DFT results

* monoclinic ZnGa4Al5 (P2/m): r2SCAN volume per atom 16.2 Å³ per atom
* GaAl2PSb2 (Imm2): MS-PBEl volume per atom 26.5 Å³ per atom
* tetragonal PdF4 (I41md): r2SCAN volume per atom 12.5 Å³ per atom; vs experimental value: PdF4 (Fdd2): volume = 12.57 Å³/atom (diffraction)
* tetragonal CaRuB (P4/nmm): r2SCAN volume per atom 21.4 Å³ per atom